DFT results

formula  space group  functional  result  experiment
Bi₂I₄O₁₃  P2₁2₁2₁, No. 19  r2SCAN meta-GGA  volume 15.9 Å³/atom  volume 15.62 Å³/atom (163 K, diffraction)
rock-salt NaBr  Fm3̄m, No. 225  r2SCAN+rVV10  volume 25.6 Å³/atom  volume 26.64 Å³/atom (diffraction)
Rh2Si  Pnma  HSEsol  lattice constant a 5.303 Å; lattice constant b 3.896 Å; lattice constant c 7.352 Å  a = 5.41, b = 3.93, c = 7.38 Å (X-ray diffraction, on the paper's own axes)
half-Heusler TiNiSn  -  r2SCAN+rVV10  bulk modulus 141 GPa  bulk modulus 124.9 GPa